Calculated properties

| Compound | Space group | System | Functional | Remark | Result | experiment |
|---|---|---|---|---|---|---|
| Ir3ZnGa2 | P4/mmm | Ni substituting for Zn, 1 in 4 | BEEF-vdW | - | density of states within about 0.4 eV of the Fermi level 0.324 states/eV per atom; spin polarisation near the Fermi level -14.47 %; net spin moment of the cell 1.147 μB; largest spin moment on one atom 0.671 μB | - |
| Ru3PtNi3Ge4 | No. 156 | neutral germanium vacancy (8-fold site), 33 atoms/cell | HSE06 | - | density of states within about 0.4 eV of the Fermi level 0.492 states/eV per atom | - |
| Heusler MnCo2Ge | - | - | r²SCAN+rVV10 | - | density of states within about 0.4 eV of the Fermi level 0.362 states/eV per atom; spin polarisation near the Fermi level 62.64 %; largest spin moment on one atom 3.223 μB | ordered moment = 3.25 μB (for Mn, XMCD) |
| LaRuGe | P4/nmm | - | r²SCAN | - | density of states within about 0.4 eV of the Fermi level 0.667 states/eV per atom | - |
| Y2NbIr3 | No. 194 | tantalum-on-niobium substitution, sublattice concentration 1/6 | TM | - | density of states within about 0.4 eV of the Fermi level 0.677 states/eV per atom | - |
| CaPt4Ag | No. 216 | - | HSE06 | doubtful | density of states within about 0.4 eV of the Fermi level 0.344 states/eV per atom | - |
| Zr5Si3 | No. 69 | tungsten-on-zirconium substitution (14-fold site), sublattice concentration 1/20 | HSE06 | - | density of states within about 0.4 eV of the Fermi level 0.697 states/eV per atom | - |
| mitrofanovite Pt3Te4 | - | gallium-on-platinum substitution (next to 3 Pt and 3 Te), sublattice concentration 1/12 | r²SCAN | - | density of states within about 0.4 eV of the Fermi level 0.338 states/eV per atom | - |
| NbNiTe5 | No. 11 | zinc-on-nickel substitution, sublattice concentration 1/4 | rVV10 | - | density of states within about 0.4 eV of the Fermi level 0.398 states/eV per atom | - |
| FeCo3Ni | No. 160 | chromium-on-iron substitution, sublattice concentration 1/7 | GGA-PBEsol | doubtful | density of states within about 0.4 eV of the Fermi level 1.207 states/eV per atom; spin polarisation near the Fermi level -42.30 %; net spin moment of the cell 47.77 μB; largest spin moment on one atom 2.184 μB | - |
| Ta3Mo5 | No. 160 | neutral tantalum vacancy (next to 4 Mo and 4 Ta), 32 atoms/cell | rVV10 | - | density of states within about 0.4 eV of the Fermi level 0.682 states/eV per atom | - |
| Nb2Ge | No. 140 | titanium-on-niobium substitution, sublattice concentration 1/16 | HSE06 | - | density of states within about 0.4 eV of the Fermi level 0.535 states/eV per atom | - |